First-principles data

[HSE06 hybrid DFT] (010) orthorhombic Mg2Cd3S5 surface (Imm2), thickness t = 10.2 Å: calculated Eg (direct) = 2.921 eV
[r2SCAN+SOC] IrInO4 (P21/c), (001) surface, 7.8 Å film (remark: doubtful: the gap is so narrow that the bands may be crossed or inverted): calculated Eg (direct) = 0.165 eV
[HSE12] InAl2Sb3 (C2): calculated Eg (direct) = 1.788 eV
[DFT-LDA] (010) orthorhombic SrN6 surface (Fddd), thickness t = 11.5 Å: calculated Eg (direct) = 3.582 eV
[HSE06 hybrid DFT] (11-20) trigonal K2CuCoH6 surface (P-3m1), thickness t = 11.1 Å: calculated Eg (direct) = 2.529 eV
[HSEsol] (001) orthorhombic Ca2MgO3 surface (Immm), thickness t = 14.6 Å: calculated Eg (direct) = 3.234 eV
[HSE06 hybrid DFT] (110) tetragonal zinc dibromide surface (I-42d), thickness t = 8.2 Å: calculated Eg (direct) = 4.507 eV
[r2SCAN meta-GGA] YHOSe (P21/m), (010) surface, 9.9 Å film: calculated Eg (direct) = 3.021 eV
[HSE06 hybrid DFT] orthorhombic yttrium sesquitelluride (Fddd): calculated Eg (direct) = 1.276 eV
[HISS] (11-20) hexagonal BaCaS2 surface (P6_3/mmc), thickness t = 6.2 Å: calculated Eg (direct) = 3.023 eV
[HSE06 hybrid DFT] (11-20) trigonal MgCd3SeTe3 surface (P3m1), thickness t = 4.5 Å: calculated Eg (direct) = 3.162 eV
[HSEsol] (110) orthorhombic BaPdS2 surface (Cmcm), thickness t = 5.7 Å: calculated Eg (direct) = 1.932 eV
[GLLB-SC] (010) monoclinic Ga6P2As3Sb surface (Cm), thickness t = 6.0 Å: calculated Eg (direct) = 1.954 eV
[GW (G₀W₀@PBE)] monoclinic Pb2CdO2Cl2 (C2/m): calculated Eg (direct) = 3.264 eV
[HSE12s] (010) monoclinic CdHgZn3Te5 surface (Cm), thickness t = 8.8 Å: calculated Eg (direct) = 2.245 eV
[HSE12s] monoclinic calcium metaniobate (C2/m): calculated Eg (direct) = 5.618 eV
[TM] (11-20) rhombohedral Ga4AlP3As2 surface (R3m), thickness t = 7.8 Å: calculated Eg (direct) = 1.589 eV
[HSE06 hybrid DFT] MgCdZn2Te4 (R3m), (11-20) surface, 6.6 Å film: calculated Eg (direct) = 2.660 eV
[DFT (PBEsol)] In3Al2Sb5 (R3m): calculated Eg (direct) = 0.223 eV
[HSE06 hybrid DFT] (10-10) trigonal mercury polonide surface (P3_121), thickness t = 13.3 Å: calculated Eg (direct) = 0.617 eV
[HSE06 hybrid DFT] (10-10) hexagonal Al3PAs2 surface (P6_3mc), thickness t = 10.3 Å: calculated Eg (direct) = 2.311 eV
[HSEsol] (010) monoclinic MgBe2Se3 surface (Cc), thickness t = 17.3 Å: calculated Eg (direct) = 3.610 eV
[HSEsol] monoclinic tritin tetroxide (P2_1/c), freestanding sheet, 1-layer slab: calculated Eg (direct) = 3.662 eV
[DFT (PBEsol)] Li3YAs2 (P-3m1) (remark: doubtful: the gap is so narrow that the bands may be crossed or inverted): calculated Eg (direct) = 1.099 eV
[HSE06 hybrid DFT] Rb2TeO2F4, (110)-oriented slab, ~10 Å slab cut parallel to {10-10} of the hexagonal parent structure, with Cs occupying the outermost Rb sites: calculated Eg (direct) = 5.046 eV
[optB88-vdW] (100) tetragonal Tl2HgSnTe4 surface (I-42m), thickness t = 8.4 Å: calculated Eg (direct) = 1.148 eV
[TASK] trigonal Ac2S2Te (P-3m1): calculated Eg (direct) = 4.030 eV
[r2SCAN meta-GGA] monoclinic lanthanum orthoantimonate (C2/c): calculated Eg (direct) = 3.113 eV
[HSEsol] monoclinic GaAlSe3 (C2/m), freestanding sheet, 1-layer slab: calculated Eg (direct) = 2.665 eV
[HSEsol] monoclinic W3MoS8 (Pm): calculated Eg (direct) = 1.920 eV [experimental value: Mo0.25W0.75S2 (alloy, P63/mmc): optical gap 1.9 eV (1 layer, reflectance contrast at room temperature)]
[HISS] Pb4SSe3 (P21/m), (001) surface, 12.1 Å film: calculated Eg (direct) = 1.748 eV
[HSE06 hybrid DFT] LiMgInO3 (Imm2), (010) surface, 4.3 Å film: calculated Eg (direct) = 3.504 eV